DFT results

At the rMS-RPBEl level, Be2PN3 (Cmc21) (+1.5% uniaxial strain along [001], other dimensions held) shows a calculated smallest direct gap of 5.452 eV.

According to optB88-vdW, Ru2Ag (R32) has a calculated E_g of 0.00 eV.

According to PET-MAD-S 1.6 (machine-learned potential), CaMgAsO4F (C2/c) has a volume of 12.1 Å³/atom. In the lab, it shows a volume of 12.11 Å³/atom (diffraction).

At the rVV10 level, Sn3TeS2Se3 (P3m1) shows a mean density of states in a window of roughly ±0.2 eV centred on E_F of 0.225 states/eV per atom, a G_H of 14.46 GPa, a Young's modulus (Voigt–Reuss–Hill average) of 37.85 GPa, a C11 of 80.32 GPa, a C12 of 30.60 GPa and a C13 of 19.66 GPa.

According to DFT-HSE06, Hg3ZnSe2Te2 (R3m) has a volume of 30.8 Å³/atom.

According to vdW-DF, Pb2Zn2Se3Te (C2) (remark: doubtful) has a harmonic average of the effective mass of holes over crystal directions of 0.885 m₀.

According to DFT-r2SCAN, LiLa2AuO2Te2 (P-4m2) (+1.5% (001) biaxial strain, out-of-plane dimension fixed) (remark: without LO-TO splitting) has an ω_max(Γ) of 396 1/cm.

According to DFT-r2SCAN, Ba2TiSnO6 (C2/m) (on the lattice of Ba2PbSnO6) has a nearest-neighbor distance averaged over all atoms of 2.247 Å and a mean bond length between the Ti site and its 6 nearest neighbours of 2.054 Å.

According to r²SCAN+D4, Cs2MgI3Cl (Immm) has a static relative permittivity of 7.9.

At the HSE06+D3(BJ) level, Hf4AsPTe4 (C2/m) shows a mean density of states in a window of roughly ±0.4 eV centred on E_F of 0.270 states/eV per atom.

According to r²SCAN-L, HfZrCoNi (Amm2) has a volume of 16.1 Å³/atom.

At the AM05 level, MgZn4S3Te2 (R3m) shows a harmonic average of the effective mass of holes over crystal directions of 0.344 m₀.

According to DFT-r2SCAN, YZrPd2 (Amm2) has a unit-cell edge length a of 4.509 Å, a unit-cell parameter b of 3.535 Å, a lattice constant c of 10.29 Å, a calculated density of 7.957 g/cc and a nearest-neighbor distance averaged over all atoms of 2.815 Å.

According to DFT (LDA), SrZnInCd2 (C2) has a calculated E_g of 0.00 eV.

According to PET-OMAD-S+D3(BJ) (machine-learned potential), PSeCl (R3m) has a G_H of 18.75 GPa, a Young's modulus (Voigt–Reuss–Hill average) of 47.65 GPa, a C11 of 84.49 GPa, a C12 of 32.51 GPa, a C13 of 15.08 GPa and a C33 of 42.40 GPa.

According to SCAN, ordered GaP0.6As0.4 (Imm2) has a calculated E_g of 1.59 eV. As measured, GaP0.6As0.4 (alloy, F-43m) has a band gap of 2.1 eV (300 K).